How well do first-principles methods describe Ni3Sn-type UPt3?

C13. Calculations give 179 GPa with DFT-r2SCAN. In the lab it is 169.5 GPa (hexagonal, single crystal, 300 K, resonant ultrasound spectroscopy), 170 GPa (resonant ultrasound spectroscopy) and 173.2 GPa (hexagonal, single crystal, 300 K, resonant ultrasound spectroscopy).

C44. Calculations give 32.7 GPa with DFT-r2SCAN. Experiment gives 37.9 GPa (at room temperature, by resonant ultrasound spectroscopy, on a single crystal), 37.4 GPa (hexagonal, single crystal, 300 K, pulse echo) and 37.2 GPa (hexagonal, single crystal, 300 K, pulse echo).

Band gap. Calculations give 0.00 eV with DFT-HSE06, 0.00 eV with DFT (LDA), 0.00 eV with DFT-PBEsol, 0.00 eV with DFT-r2SCAN, 0.00 eV with HISS, 0.00 eV with MVS, 0.00 eV with mBEEF, 0.00 eV with optB86b-vdW+SOC, 0.00 eV with DFT-PBE, 0.00 eV with rVV10 and 0.00 eV with r²SCAN-L. Measurements give 0 eV (a metal, no gap).